First-principles data

With revTPSS, we obtain for orthorhombic HfMoTi₂O₈ [Pmmm] (remark: doubtful: it includes the strain energy of another functional's geometry) a formation energy of -2.8 eV per atom. With LAK, we obtain for monoclinic SnPb₃Se₂Te₂ [C2/m] (remark: doubtful: it includes the strain energy of another functional's geometry) a formation energy of -0.4 eV per atom. Calculations on monoclinic CoNi₃SiGe₃ [Pm] with PBEsol yield a formation energy of -0.4 eV per atom. With PET-MAD-S 1.6 (machine-learned potential), we obtain for trigonal PbHgSSe [P3m1] a formation energy of -0.4 eV per atom. Calculations on orthorhombic TaNbSi₂ [Immm] with PBEsol yield a formation energy of -0.4 eV per atom. Calculations on tetragonal NbW₂Re [P4mm] with WC (remark: doubtful: it includes the strain energy of another functional's geometry) yield a formation energy of -0.1 eV per atom. With PET-OMat-S (machine-learned potential), we obtain for orthorhombic PdMnS₂ [Pmm2] (remark: not the ground state) a formation energy of -0.4 eV per atom. With optB88-vdW, we obtain for W2MoReTe8 [Pm] (remark: doubtful: it includes the strain energy of another functional's geometry) a formation energy of -0.1 eV per atom. With PET-OMat-S (machine-learned potential), we obtain for CoBC [P-6m2] a formation energy of 0.3 eV per atom. With LDA, we obtain for monoclinic In₂As₃Al₃N₈ [Pm] (remark: doubtful: it includes the strain energy of another functional's geometry) a formation energy of -0.4 eV per atom. With PBE, we obtain for cadmium thiochromite thiospinel a formation energy of -0.7 eV per atom. Calculations on FeB-type hafnium monosilicide with PET-OMat-S (machine-learned potential) yield a formation energy of -0.8 eV per atom. In the lab, it shows a formation enthalpy of -0.737 eV/atom (298 K). Calculations on B2NP [R3m] with revPBE yield a formation energy of -0.2 eV per atom. With LAK, we obtain for WC-type molybdenum monophosphide a formation energy of -0.6 eV per atom. With PBE, we obtain for rhombohedral Sb₃GaAs₄ [R3m] a formation energy of 0.0 eV per atom. With r2SCAN, we obtain for Ba2TiSnO6 [P4/mmm] a formation energy of -3.0 eV per atom. With PBE, we obtain for trigonal TaWCrC [P3̄m1] (P-3m1 order with 17% unlike pairs) a formation energy of 0.0 eV per atom. With PET-MAD-S 1.6 (machine-learned potential), we obtain for orthorhombic BaZn₂Si₂ [Imm2] a formation energy of -0.3 eV per atom. With PBE, we obtain for monoclinic Hf₂TiVN₄ [P2/m] a formation energy of -1.5 eV per atom. Calculations on orthorhombic Rb₂Pd₃Se₄ [Fddd] with MACE-MPA-0 (machine-learned potential) yield a formation energy of -0.7 eV per atom. With PET-OMAD-S (machine-learned potential), we obtain for monoclinic In₂AlN₃ [C2/m] a formation energy of -0.2 eV per atom. With PBEsol, we obtain for monoclinic CoPdSi₂ [P2₁] a formation energy of -0.5 eV per atom. With PBE, we obtain for orthorhombic Ba₂SrHf₃O₉ [Cmmm] (remark: doubtful: it includes the strain energy of another functional's geometry) a formation energy of -3.4 eV per atom. Calculations on monoclinic Ru₂PtIrSi₄ [Pm] with MACE-MPA-0 (machine-learned potential) yield a formation energy of -0.7 eV per atom. With PBE, we obtain for TaZrN [P4/nmm] a formation energy of -0.7 eV per atom. With MACE-MPA-0 (machine-learned potential), we obtain for orthorhombic Hf₂ZrGeO₈ [Amm2] a formation energy of -3.1 eV per atom. With PBEsol, we obtain for monoclinic Ba₂BiTaO₆ a formation energy of -2.6 eV per atom. Calculations on trigonal indium sesquioxide [P3̄m1] with PBEsol yield a formation energy of -1.5 eV per atom. When In2O3 (Ia-3) is measured, the formation enthalpy is -925.8 kJ/mol, or -1.919 eV/atom (298 K, Kubaschewski thermochemical tables). Calculations on BaMgC2O6 [R-3m] with MACE-MPA-0 (machine-learned potential) yield a formation energy of -2.3 eV per atom. When it is measured, the formation enthalpy is -2351 kJ/mol (powder, 298.15 K, temperature dependence of the solubility product). With rSCAN, we obtain for tetragonal Cd₄MgSe₅ [I4̄m2] a formation energy of -0.9 eV per atom. Calculations on rhombohedral TiSn₃Te₈ [R3̄m] with r2SCAN yield a formation energy of -0.3 eV per atom. Calculations on tetragonal K₂TiWO₆ [P4/mmm] with r2SCAN+rVV10 (remark: doubtful: it includes the strain energy of another functional's geometry) yield a formation energy of -2.7 eV per atom.